DFT results

Within r²SCAN+D3(BJ), CH3F2NOS (P-1) (+1% biaxial strain in the (100) plane) is found to have an atomic volume of 11 Å³/atom. rhombohedral bismuth telluride (Bi2Te3) (#167) was studied in MACE-MPA-0 (machine-learned potential), where its atomic volume equals 38 Å³/atom. In the lab, Bi2Te3 (R-3m) shows a volume of 33.95 Å³/atom (diffraction).